Calculated properties

Q: What does PET-OMat-S+D3(BJ) (machine-learned potential) give for an ultrathin sheet of ZrTe₅ (No. 63) (1 monolayer)?
A: The energy of formation is -0.38 eV per atom.

Task: estimate the PBEsol result for an ultrathin sheet of SnHf₂S₆ (No. 12) (1 monolayer) (remark: doubtful: it includes the strain energy of another functional's geometry).
Answer: energy of formation -1.18 eV per atom

Task: estimate the optB88-vdW result for ZnSb₂ (No. 205) (remark: doubtful: it includes the strain energy of another functional's geometry).
Answer: energy of formation 0.23 eV per atom

Q: What does PBEsol give for rosiaite-type PbSb₂O₆ (remark: doubtful: it includes the strain energy of another functional's geometry)?
A: The energy of formation is -1.41 eV per atom.

Task: estimate the SevenNet-0 (machine-learned potential) result for an ultrathin sheet of ordered GaTe₀.₁₂₅Se₀.₃₇₅S₀.₅.
Answer: energy of formation -0.58 eV per atom

Task: estimate the PBE+D3(BJ) result for ZnHgMgTe₃ (No. 156) (remark: doubtful: it includes the strain energy of another functional's geometry).
Answer: energy of formation -0.41 eV per atom

Q: What does PET-MAD-S 1.6 (machine-learned potential) give for ZnHg₂Te₃ (No. 9)?
A: The energy of formation is -0.34 eV per atom.

Q: What does PBEsol give for ordered Ga₀.₅Al₀.₅As (No. 156)?
A: The energy of formation is -0.36 eV per atom.

Q: What does PBE+D3(BJ) give for an ultrathin sheet of WNbS₄ (No. 6) (1 monolayer)?
A: The energy of formation is -0.95 eV per atom.

Q: What does SevenNet-0 (machine-learned potential) give for M'-YTaO4 (P2/c)?
A: The energy of formation is -3.30 eV per atom.
Experiment gives YTaO4 (P2/c) a formation enthalpy of -2067 kJ/mol (M' monoclinic, powder, 298 K, oxide melt solution calorimetry with literature oxide enthalpies).

Q: What does PET-MAD-S 1.6 (machine-learned potential) give for Ag₃Cu₅ (No. 139)?
A: The energy of formation is 0.12 eV per atom.

Q: What does r2SCAN give for Nb₇TiN₈ (No. 25)?
A: The energy of formation is -1.42 eV per atom.

Task: estimate the PET-OMat-S (machine-learned potential) result for ordered In₀.₆Al₀.₄As₀.₈Sb₀.₂ (No. 160).
Answer: energy of formation -0.24 eV per atom

Task: estimate the PBE result for BiSrBaCl (No. 123) (remark: doubtful: it includes the strain energy of another functional's geometry).
Answer: energy of formation -1.46 eV per atom

Q: What does PBE give for Hf₂La₂O₇ pyrochlore?
A: The energy of formation is -3.58 eV per atom.

Task: estimate the PBEsol result for a sheet of WRe2S6.
Answer: energy of formation -0.52 eV per atom

Q: What does revTPSS give for SnGeSTe (R3m) (remark: doubtful: it includes the strain energy of another functional's geometry)?
A: The energy of formation is -0.26 eV per atom.

Task: estimate the MACE-MPA-0 (machine-learned potential) result for ordered Ta₀.₅Nb₀.₅Al₃ (No. 12).
Answer: energy of formation -0.39 eV per atom

Q: What does SevenNet-0 (machine-learned potential) give for Pt3ZnO6 (Cmmm)?
A: The energy of formation is -0.71 eV per atom.

Q: What does r2SCAN give for eta2-CuAl?
A: The energy of formation is -0.24 eV per atom.
In the lab, CuAl (C2/m) shows a formation enthalpy of -9.8 kcal/mol, or -0.212 eV/atom (298 K).

Q: What does r2SCAN give for ordered Al₀.₅In₀.₅GaO₃ (No. 146) (remark: doubtful: it includes the strain energy of another functional's geometry)?
A: The energy of formation is -2.27 eV per atom.

Q: What does PBEsol give for IrRu₃O₈ (No. 10)?
A: The energy of formation is -1.08 eV per atom.

Q: What does PBE give for NbPSe (No. 71) (remark: doubtful: it includes the strain energy of another functional's geometry)?
A: The energy of formation is -0.72 eV per atom.

Task: estimate the LDA result for CdHg3Se2Te2 (Cmm2).
Answer: energy of formation -0.23 eV per atom

Q: What does SevenNet-0 (machine-learned potential) give for PdCo₃ (No. 25)?
A: The energy of formation is 0.07 eV per atom.

Q: What does PET-OMat-S (machine-learned potential) give for AlGaAu (No. 216)?
A: The energy of formation is -0.33 eV per atom.

Task: estimate the PBEsol result for Li2GeO3 (Cmc21).
Answer: energy of formation -2.05 eV per atom

Task: estimate the LDA result for a sheet of 2H-SnS2 (P-3m1) (1 layer) (remark: doubtful: it includes the strain energy of another functional's geometry).
Answer: energy of formation -0.46 eV per atom

Task: estimate the MACE-MPA-0 (machine-learned potential) result for Zn₆S₂SeTe₃ (No. 156).
Answer: energy of formation -0.58 eV per atom

Q: What does MACE-MPA-0 (machine-learned potential) give for BiThSe (No. 129)?
A: The energy of formation is -1.11 eV per atom.

Q: What does rSCAN give for MoNbTaP₃ (No. 38) (remark: doubtful: it includes the strain energy of another functional's geometry)?
A: The energy of formation is -0.96 eV per atom.

Task: estimate the r2SCAN result for ordered Mg₀.₅Zn₀.₅SiN₂ (No. 7) (remark: doubtful: it includes the strain energy of another functional's geometry).
Answer: energy of formation -1.22 eV per atom